Calculated properties

## cubic perovskite TiSrO$_{3}$, at 5 GPa
rev-vdW-DF2 results
calculated band gap: 1.8 eV
experiment: TiSrO3 (Pm-3m) at ambient pressure: band gap = 3.2 eV (powder, photoelectrochemical photocurrent spectrum)

## InBSb$_{2}$ (space group P3m1)
MACE-MPA-0 (machine-learned potential) results
volume: 26 Å³/atom

## ZnBa$_{3}$P$_{2}$O (space group P4/mmm)
DFT-PBE results
energy of formation: -1.3 eV/atom

## TiIn3N4 (space group Pm-3m)
GFN1-xTB (tight binding) results
remark: without LO-TO splitting
top optical phonon: 426 cm-1